Simulation summary

1. LaMnGa in #129: TM (remark: not the ground state) computed VBM–CBM gap 0.00 eV
2. InB4P4Sb in #82: hybrid DFT (HSE06) computed VBM–CBM gap 1.71 eV
3. MoN2 in #194, +2.4% strain along the [11-20] axis, no transverse cell relaxation: AM05 computed VBM–CBM gap 0.98 eV
4. Al4P3Bi in R3m: r2SCAN+SOC computed VBM–CBM gap 0.00 eV
5. NaC2Se2 in C2/m: evGW0@r2SCAN computed VBM–CBM gap 2.04 eV
6. Rb3YCl6 in #148, lattice fixed to that of Rb3YBr6: hybrid DFT (HSE06) computed VBM–CBM gap 6.06 eV
7. Mg3ZnSe4 in #215: DFT (LDA) computed VBM–CBM gap 1.94 eV
8. CdHgZnTe3 in #8: DD-r2SCANH computed VBM–CBM gap 1.21 eV
9. Ti2Sn2Te3SSe4 in #1, sheared by +2.4% between the [010] and [001] axes: r2SCAN+SOC computed VBM–CBM gap 0.45 eV
10. Y3AgO6 in P2/m: hybrid DFT (HSE06) computed VBM–CBM gap 2.39 eV
11. GaAl3N4 in #8, -1% biaxial strain parallel to (001): hybrid DFT (HSE06) computed VBM–CBM gap 5.01 eV; vs experiment: GaAl3N4 (alloy, P63mc): band gap = 5.2 eV (film, doped, 295 K, photoluminescence)
12. SrCaMgAs2 in #36: optB88-vdW computed VBM–CBM gap 1.00 eV